Simulation summary

ordered Hf0.5Zr0.25Ti0.25N (space group C2/m), +1% uniaxial strain parallel to [100]; DFT (PBEsol); cell volume per atom: 11.1 Å^3/atom
C6H6N2O2 (space group Pna21), pressure: 4 GPa; rVV10; cell volume per atom: 7.9 Å^3/atom; vs experimental value: C6H6N2O2 (Pna21) at ambient pressure: volume 9.22 Å³/atom (100 K, diffraction)